Simulation summary

## monoclinic Hf1 P1 Pt1 Zr1 [P2_1/m]
MACE-MPA-0 (machine-learned potential) results
average volume per atom: 17.9 Å3/atom

## orthorhombic Ge1 Si2 [Imm2], at 2 GPa
Tersoff (force field) results
average volume per atom: 20.4 Å3/atom

## PbFCl-type BaFBr
DFT-r2SCAN results
average volume per atom: 25.4 Å3/atom
lab value: volume = 25.20 Å³/atom (diffraction)

## hexagonal B4 N3 Sb1 [P-6m2]
DFT (LDA) results
average volume per atom: 12.2 Å3/atom

## NaCl-type tin selenide
rev-vdW-DF2 results
average volume per atom: 27.4 Å3/atom
lab value: volume = 27.27 Å³/atom (diffraction)

## tetragonal Co1 O7 Sn2 Sr2 [P-42_1m]
PBE+U results
average volume per atom: 17.2 Å3/atom

## α-gallium nitride, at 5 GPa
DFT-PBE results
average volume per atom: 11.4 Å3/atom
lab value: GaN (P63mc) at ambient pressure: volume = 11.52 Å³/atom (diffraction)

## Zn5SSe3Te [Imm2]
DFT-PBE results
average volume per atom: 24.0 Å3/atom